Calculated properties

crystal & symmetry & case & functional & cell volume per atom [Å³/atom] & measured \\
\hline
rhombohedral V$_{2}$Mo$_{4}$FeNi$_{6}$ & R-3m & - & DFT-PBE & 12.6 & - \\
cubic V$_{2}$ReRu & Fm-3m & - & MS2 & 13.4 & - \\
cubic Ge$_{2}$ZrSnO$_{6}$ & Fm-3m & - & DFT (LDA) & 12.8 & - \\
ordered ReS₀.₇₅Se₁.₂₅ & Cm & - & PBE+D3(BJ) & 18.8 & - \\
monoclinic ordered Mg$_{0.25}$Zn$_{0.75}$O & Pm & - & DFT-PBEsol & 11.9 & - \\
trigonal Ga$_{3}$P$_{2}$As & P3m1 & +1.6% biaxial strain parallel to (0001) & GFN1-xTB (tight binding) & 23.5 & - \\
rhombohedral ordered PbS$_{0.5}$Se$_{0.5}$ & R-3m & 2 GPa & PET-OMat-S (machine-learned potential) & 27.4 & - \\
EuO & Fm-3m & -1% uniaxial strain along [111] & DFT-PBE & 16.1 & unstrained EuO (Fm-3m): volume 17.01 Å³/atom (diffraction) \\
monoclinic PtIrGeSi & Pm & - & DFT-PBE & 15.8 & - \\
Cd2B2O5 & P-1 & +0.5% biaxial strain in the (010) plane & DFT-PBE & 12.3 & unstrained Cd2B2O5 (P-1): volume 11.68 Å³/atom (293 K, diffraction) \\
monoclinic Hf$_{2}$CN & C2/m & under uniaxial strain of -1% in the [100] direction & DFT-PBEsol & 11.8 & - \\
In4TeSe2S & P3m1 & - & PBE+D3 & 30.9 & - \\
hexagonal zinc(II) selenide & - & -0.75% biaxial strain parallel to (0001) & PBE+D3(BJ) & 22.4 & unstrained ZnSe (P63mc): volume 22.39 Å³/atom (diffraction) \\
tetragonal ordered In$_{0.75}$Ga$_{0.25}$Se & I-42m & under uniaxial strain of +1.5% in the [001] direction & PET-OMAD-S (machine-learned potential) & 25.7 & - \\
tetragonal Ni$_{2}$Al$_{5}$ & I4/mmm & under uniaxial strain of -1.2% in the [110] direction & DFT-PBE & 14.0 & - \\
A7 antimony & - & under uniaxial strain of -2.4% in the [0001] direction & PET-OMat-S (machine-learned potential) & 31.6 & unstrained Sb (R-3m): volume 30.20 Å³/atom (diffraction) \\